Simulation summary

| Compound | Space group | System | Method | Volume [Å³ per atom] | expt. |
|---|---|---|---|---|---|
| AuZn5 | P-62m | (0001) plane strained biaxially by -1% | BEEF-vdW | 15.7 | - |
| Cu3PY | P4mm | - | PET-OMat-S (machine-learned potential) | 15.5 | - |
| PtSiV | P6_3/mmc | - | DFT-HSE06 | 14.3 | - |
| ordered Ta0.5Nb0.5Mo5 | C2/m | - | HSE12s | 15.7 | - |
| Ti4CuAlN2 | P-6m2 | - | DFT-r2SCAN | 12.7 | - |
| ordered Li0.5Na0.5AgI2 | I-42m | - | optB88-vdW | 37.4 | - |
| BaCaFSb | P4/nmm | - | r²SCAN+SOC | 29.7 | - |
| CdCu6In | P-6m2 | - | DFT-r2SCAN | 13.7 | - |
| SrAc2S2H4 | I4/mmm | - | DFT-r2SCAN | 19.2 | - |
| AlAs3Ga2 | F222 | - | DFT-PBEsol | 18.2 | - |
| C6MoNbTa4 | P3m1 | - | DFT-r2SCAN | 11.0 | - |
| ordered Ba0.25Sr0.75CuSb | C2/m | - | DFT-r2SCAN | 26.9 | - |
| VWPd2 | Cmmm | - | TPSS | 14.5 | - |
| Cl6NaV | R-3 | - | BEEF-vdW | 28.6 | - |
| BaSSe3Sr5Te2 | Cm | under uniaxial strain of -0.8% in the [100] direction | SevenNet-0 (machine-learned potential) | 33.8 | - |
| BaCa3Pd | Pm-3m | - | WC | 36.1 | - |
| C5Mo2Si2Ta | P3m1 | - | DFT-PBEsol | 11.9 | - |
| BHf3N2 | Immm | (001) plane strained biaxially by -0.75% | DFT-PBEsol | 12.0 | - |
| F6KRh | R-3 | at 15 GPa | DFT-r2SCAN | 10.9 | - |
| CaCoCuLa | Amm2 | - | MACE-MPA-0 (machine-learned potential) | 23.1 | - |
| C2SiW | Pmc2_1 | - | DFT-r2SCAN | 11.1 | - |
| K2SiAs2 | Ibam | - | DFT-HSE06 | 29.9 | - |
| ordered In0.8Ga0.2P | I-4 | under uniaxial strain of -4.5% in the [100] direction | r²SCAN+D3(BJ)-ATM | 23.9 | - |
| double perovskite Ba2CdO6W | Fm-3m | - | DFT-r2SCAN | 14.6 | - |
| KNbO3 | R-3 | - | DFT-r2SCAN | 15.2 | KNbO3 (P4mm): volume = 12.98 Å³/atom (diffraction) |
| As2Ga5N3 | R3m | at 2.5 GPa | DFT-HSE06 | 15.2 | - |
| Ba2O6SbSc | Fm-3m | - | r²SCAN+D3(BJ) | 13.8 | - |
| N4VW3 | Amm2 | - | PET-OMAD-S (machine-learned potential) | 9.7 | - |
| ordered Cd0.25Zn0.75Te | R3m | - | DFT (LDA) | 28.8 | - |
| In2S3 | I41md | - | PET-OMat-S (machine-learned potential) | 31.8 | In2S3 (R-3c): volume = 21.83 Å³/atom (diffraction) |
| PtS | P42/mmc | -1.6% biaxial strain in the (110) plane | optB86b-vdW | 18.6 | unstrained PtS (P42/mmc): volume = 18.36 Å³/atom (diffraction) |
| ordered ZnS0.25Se0.5Te0.25 | Cm | - | DFT-r2SCAN | 23.2 | - |